Calculations on Cd2SnS2Te (P3m1) with DFT (r2SCAN) yield a density of states N(E) averaged over approximately EF ± 0.2 eV of 0.086 states/eV per atom.

With HSEsol, we obtain for MoSi2-type Cr2Al (at 2 GPa) a density of states N(E) averaged over approximately EF ± 0.2 eV of 0.457 states/eV per atom and an average electron speed at the Fermi level of 5.033 10⁵ m/s.

Calculations on CdScRhPt (F-43m) with DFT (PBEsol) yield a density of states N(E) averaged over approximately EF ± 0.2 eV of 0.532 states/eV per atom, an average electron speed at the Fermi level of 3.891 10⁵ m/s, an elastic stiffness constant C11 of 152.3 GPa, an elastic stiffness constant C12 of 167.2 GPa and an elastic stiffness constant C44 of 84.42 GPa.

Calculations on B20 CrGe (at 3 GPa) with hybrid DFT (HSE06) yield a density of states N(E) averaged over approximately EF ± 0.2 eV of 0.280 states/eV per atom, a near-EF spin polarization of -99.99 % and a largest single-site spin moment (m_max) of 2.196 μB.

With GFN1-xTB (tight binding), we obtain for Ti3NiS6 (R-3) (-1.5% uniaxial strain along [1-100]) (remark: doubtful: it relaxed to a cell whose proportions differ from the given one's by over 8%) a density of states N(E) averaged over approximately EF ± 0.2 eV of 2.032 states/eV per atom, a ΔE vs. the undeformed cell of 0.710 meV/atom and a longitudinal stress in uniaxial tension (+) or compression (−) of -1.193 GPa.

Calculations on CoRu2Pd (P4/mmm) with WC yield a density of states N(E) averaged over approximately EF ± 0.2 eV of 1.356 states/eV per atom, an average electron speed at the Fermi level of 3.363 10⁵ m/s, a near-EF spin polarization of -1.60 %, a largest single-site spin moment (m_max) of 0.874 μB, a MAE (positive for easy axis) of -0.018 meV/atom and a uniaxial magnetocrystalline anisotropy constant Ku (positive for easy axis) of -0.222 MJ/m³.

With HSE03, we obtain for ordered Hf0.5Ti2.5Si2 (P4/m) a density of states N(E) averaged over approximately EF ± 0.2 eV of 0.600 states/eV per atom.

With DFT (r2SCAN), we obtain for NdAgIn3 (I4mm) a density of states N(E) averaged over approximately EF ± 0.2 eV of 1.124 states/eV per atom, a near-EF spin polarization of 72.37 % and a largest single-site spin moment (m_max) of 3.012 μB.

With DFT (r2SCAN), we obtain for MoRu2 (C2/m) a density of states N(E) averaged over approximately EF ± 0.2 eV of 0.789 states/eV per atom.

With DFT (PBEsol), we obtain for Cu2BiSbS2H4 (Amm2) a density of states N(E) averaged over approximately EF ± 0.2 eV of 0.057 states/eV per atom.

With DFT (r2SCAN), we obtain for PtNi (R-3m) a density of states N(E) averaged over approximately EF ± 0.2 eV of 0.639 states/eV per atom, an average electron speed at the Fermi level of 5.388 10⁵ m/s, a near-EF spin polarization of -44.17 % and a largest single-site spin moment (m_max) of 0.967 μB. As measured, Ni0.5Pt0.5 (alloy, Fm-3m) has an ordered moment of 0.28 μB (for Ni, magnetic diffuse neutron scattering).

Calculations on Mg4Pd3Cu (R-3m) with DFT (r2SCAN) yield a density of states N(E) averaged over approximately EF ± 0.2 eV of 0.337 states/eV per atom, a GH of 30.95 GPa, an isotropic Young's modulus in the Voigt–Reuss–Hill (VRH) scheme of 83.84 GPa, an elastic stiffness constant C11 of 159.3 GPa, an elastic stiffness constant C12 of 71.66 GPa and an elastic stiffness constant C13 of 57.15 GPa.